DFT results

Measurements on RbAgUSe3 (Cmcm) find a volume of 28.27 Å³/atom (153 K, diffraction). We ran DFT-PBE on orthorhombic RbAgUSe3 (space group Cmcm) and found that its atomic volume is 30 Å^3/atom. We ran DFT-r2SCAN on orthorhombic Y12Ni2Zn5 (space group Immm) and found that its atomic volume is 26 Å^3/atom. When trigonal Pd6Cu2B (space group P-3m1) is calculated with DFT-r2SCAN, the atomic volume is 14 Å^3/atom. We ran r²SCANh on monoclinic AlNbO4 and found that its atomic volume is 12 Å^3/atom. When monoclinic V2F5 (space group C2/c) is calculated with DFT-r2SCAN, the atomic volume is 12 Å^3/atom. When orthorhombic ScNiSi2 (space group Pnma) is calculated with DFT-r2SCAN, the atomic volume is 14 Å^3/atom. We ran r²SCAN+U on rhombohedral MnFeNbO6 (space group R3) and found that its atomic volume is 11 Å^3/atom. When BaAuSn (space group P-6m2) is calculated with DFT-r2SCAN, the atomic volume is 32 Å^3/atom. As measured, Cu2GeSe3 (Cc) has a volume of 21.48 Å³/atom (293 K, diffraction). When trigonal Cu2GeSe3 (space group P3) is calculated with DFT-PBE, the atomic volume is 23 Å^3/atom. We ran r²SCAN+U on rhombohedral YCr(BO3)2 (space group R-3) and found that its atomic volume is 10 Å^3/atom. When monoclinic Li5Ni3O8 (space group Cm) is calculated with DFT-HSE06, the atomic volume is 8 Å^3/atom. We ran r²SCAN+U on triclinic Mn2VO6 (space group P1) and found that its atomic volume is 10 Å^3/atom.